- monoclinic Zn₃In₂GeO₈ in Cm: SevenNet-0 (machine-learned potential) bulk elastic modulus 145 GPa
- 4H-SiC in P6₃mc: HSEsol computed lowest direct bandgap 4.343 eV; vs experimental value: SiC (cubic, F-43m): smallest direct gap = 6.0 eV (300 K)
- trigonal HfMoTiN₃ in P3m1: PBE (remark: doubtful: it includes the strain energy of another functional's geometry) E_form -1.13 eV atom⁻¹
- CsCl-type PdLi in Pm-3m, +1% biaxial strain in the (001) plane: r²SCAN (remark: without LO-TO splitting) highest Γ-point phonon frequency 384 cm⁻¹
- trigonal Cs₂In₂Fe₂O₇ in P3̄1m: PBE+U largest local magnetic moment (spin contribution) 4.300 Bohr magnetons
- alpha-PbO2-type SnO2 in Pbcn: SevenNet-0 (machine-learned potential) volume 12.4 Å^3/atom; vs experimental value: SnO2 (P42/mnm): volume = 11.92 Å³/atom (diffraction)
- tetragonal Cs₂ClBr in P4/mmm, +2.4% (001) biaxial strain: PBEsol (remark: without LO-TO splitting) highest Γ-point phonon frequency 116 cm⁻¹
- cubic Mg₃ZnO₄ in Pm3̄m, ε = +2.4% along [111], all other strain components zero: PBE computed lowest direct bandgap 3.197 eV
- hexagonal Fe₃SSe₂ in P6̄m2, under uniaxial strain of -1.6% in the [11̄00] direction: PBE density of states within about 0.4 eV of the Fermi energy 1.126 states/eV per atom, spin polarization around the Fermi energy -40.91 %, largest local magnetic moment (spin contribution) 2.657 Bohr magnetons, strain energy 0.844 meV per atom, uniaxial stress (+ tensile, − compressive) -1.175 GPa
- Ru, +3.38% [0001]/[11̄00] shear strain: r2SCAN+D3(BJ) lowest optical phonon frequency at Γ (imaginary shown as negative) 197.2 cm⁻¹
- rhombohedral Li₂TaAsO₆ in R3̄, in the unit cell of Li₂TaNbO₆: PW91 computed lowest direct bandgap 2.528 eV
- trigonal Ge₂SbGaTe₅ in P3m1, +3% (0001) biaxial strain: rev-vdW-DF2 a-axis length 4.321 Å, c-axis lattice parameter 16.09 Å, density 6.223 g/cm³, nearest-neighbor distance averaged over all atoms 2.958 Å, minimum first-shell coordination distance d_min of Ge 2.966 Å, longest center-to-vertex distance in the Ge coordination polyhedron 3.015 Å
- hexagonal SnGe₃ in P6̄m2, +2% (0001) biaxial strain: PET-MAD-S 1.6+D3(BJ) (machine-learned potential) volume 26.5 Å^3/atom
- orthorhombic Hf₃ZrS₈ in Pmm2: SevenNet-l3i5+D3(BJ) (machine-learned potential) volume 20.2 Å^3/atom
- NiAs-type PtSb in P63/mmc, +2% biaxial strain in the (11-20) plane: PBE a-axis length 4.264 Å, c-axis lattice parameter 5.648 Å, density 12.11 g/cm³, nearest-neighbor distance averaged over all atoms 2.807 Å, minimum first-shell coordination distance d_min of Sb 2.807 Å, longest center-to-vertex distance in the Sb coordination polyhedron 2.829 Å; vs experimental value: unstrained PtSb (NiAs type, P63/mmc): a = 4.13, c = 5.47 Å
- ThFe2 in Fd-3m, at 12 GPa: LDA (VWN) density of states within about 0.2 eV of the Fermi energy 1.496 states/eV per atom, spin polarization around the Fermi energy -49.20 %, largest local magnetic moment (spin contribution) 1.484 Bohr magnetons